Calculated properties

hexagonal LiZnSb in P63mc by PBE -> unit-cell parameter a 4.462 Å, c-axis length 7.232 Å, D_calc 5.168 g/cc, nearest-neighbor distance averaged over all atoms 2.755 Å, shortest nearest-neighbor distance 2.713 Å [expt.: a = 4.42 Å, density = 5.222 g/cm³ (GaGeLi type)]
FeCoNi in No. 107 by SevenNet-0 (machine-learned potential) (remark: doubtful: it relaxed to a cell whose proportions differ from the given one's by over 8%) -> arithmetic mean of the Voigt and Reuss shear moduli 43.18 GPa, polycrystalline Young's modulus (Hill) 103.4 GPa, elastic constant C11 116.4 GPa, elastic constant C12 -4.79 GPa, elastic constant C13 50.93 GPa, elastic constant C33 97.76 GPa [expt.: FeCoNi (alloy, Fm-3m): Young's modulus = 174 GPa (isotropic average from single-crystal sound velocities); FeCoNi (fcc, Fm-3m): shear modulus = 62.1 GPa]
KRbSeBr6 in I-4m2 by PBEsol+D3(BJ) (remark: doubtful: it includes the strain energy of another functional's geometry) -> mixing enthalpy with respect to Fm3̄m K₂SeBr₆ and Fm3̄m Rb₂SeBr₆ 0.356 meV/atom
PdTeS in No. 29 by PBEsol -> cell volume per atom 21.4 A^3/atom
TaS2 in R-3m, sheet, 2 layers by LDA -> density of electronic states g(E) within roughly 0.2 eV on either side of the Fermi level 0.540 states/eV per atom
CdHgSTe in P3m1, (11-20) surface, 8.9 Å film by HSE06 -> ionisation energy 6.05 eV
villiaumite (sodium fluoride) by PBE -> theoretical widest gap in the density of states around E_F 6.434 eV, theoretical highest occupied to lowest unoccupied eigenvalue gap 6.434 eV [expt.: band gap = 11.5 eV (approximate)]
(0001)-oriented corundum vanadium sesquioxide surface, film thickness 4.7 Å by RPBE (remark: doubtful: it includes the strain energy of another functional's geometry) -> surface energy 1.27 J m-2
K2TaNbO6 in P4/mmm, neutral K vacancy, 30-atom cell, from the pure elements by PBE -> defect formation energy 4.17 eV
AlBN2 in R3m, (11-20) surface, 4.3 Å film by r²SCAN -> nearest-neighbor distance averaged over all atoms 1.570 Å, geometric slab thickness excluding atomic radii 3.053 Å, shortest nearest-neighbor distance 1.437 Å
Cd2SiGeAs4 in I-4 by WC -> formation energy from the elements -0.07 eV per atom
YScAl₄N₆ in No. 8, substitutional carbon impurity at the nitrogen site (next to 2 Al), dopant: C, 5.56% by PBE -> unit-cell parameter a 5.712 Å, b lattice parameter 10.12 Å, c-axis length 5.104 Å, doped-site bond distance d_avg, averaged over the 2 nearest neighbours 1.989 Å, atomic volume change ΔΩ/Ω_0 0.742 %